Calculated properties

- Zr3Pt4Sb4 in I-42m, #121: r2SCAN meta-GGA calculated E_g 1.21 eV
- B6As (boron subarsenide) in Pmna, #53: r²SCAN+rVV10 volume 9.5 Å^3/atom
- Ba3Zn3Sc2S9 in C2/c, #15, no spin: r2SCAN meta-GGA B_0 45 GPa
- VPd6Sb in Fm-3m, #225: r2SCAN meta-GGA largest atomic magnetic moment 2.08 μB, saturation magnetisation μ_0M_s 0.00 T, magnitude of the spin polarisation P at the Fermi energy 0.00 %, energetic preference for ferromagnetism over the lowest-lying alternative ordering -17 meV per magnetic atom
- Cu2ZrTiO6 in C2/c, #15: r2SCAN meta-GGA formation enthalpy -2.32 eV per atom
- Zn3MoO6 in Cmcm: the learned potential PET-MAD, at its own relaxed structure and not DFT's mean atomic volume of the MLFF-optimized structure 13.91 Å^3/atom, formation energy from a machine learning potential at its own optimized geometries -1.718 eV per atom, MLIP energy above competing phases (MLIP-relaxed structures) 139 meV/atom
- ScGaSiO5 in P2_1/c, #14: r2SCAN meta-GGA formation enthalpy -2.98 eV per atom
- Ti3AuSb5 in P2_1/m, #11: r²SCAN+rVV10 volume 21.1 Å^3/atom
- NiTi3N4(103) in P2_1/m, #11: r2SCAN meta-GGA work function φ 4.08 eV
- V4Mn3C2 in I4/mmm, #139: r2SCAN meta-GGA volume 11.4 Å^3/atom
- Ti2P(031) in Pnnm, #58: r2SCAN meta-GGA work function φ 3.90 eV
- Be4HgZnP4 in P-4m2, #115: HSE06 hybrid DFT calculated minimum direct energy gap 2.04 eV
- LaCu3O6 in R-3, #148: r2SCAN meta-GGA net magnetic moment μ 0.00 μ_B/atom
- Cr6Ga2GeCN2 in R-3m: PBEsol+DMFT at 600 K with a fixed double counting, paramagnetic paramagnetic DMFT band gap 0.0 eV, equal-time local moment from DMFT 3.84 μB, long-lived local magnetic moment (DMFT) 3.60 μB
- Na2Ta4O11 in R-3c: r²SCANh calculated minimum direct energy gap 4.99 eV, calculated E_g (with SOC) 4.72 eV, density 7.74 g/cm^3, decomposition energy (negative if stable) -13 meV/atom; vs experimental value: smallest direct gap = 4.5 eV (powder, UV-vis diffuse reflectance), band gap = 4.3 eV (powder), density = 7.706 g/cm³ (natrotantite, calculated from X-ray cell)
- Co5SiP2 in P1, #1: r²SCAN+rVV10 volume 11.0 Å^3/atom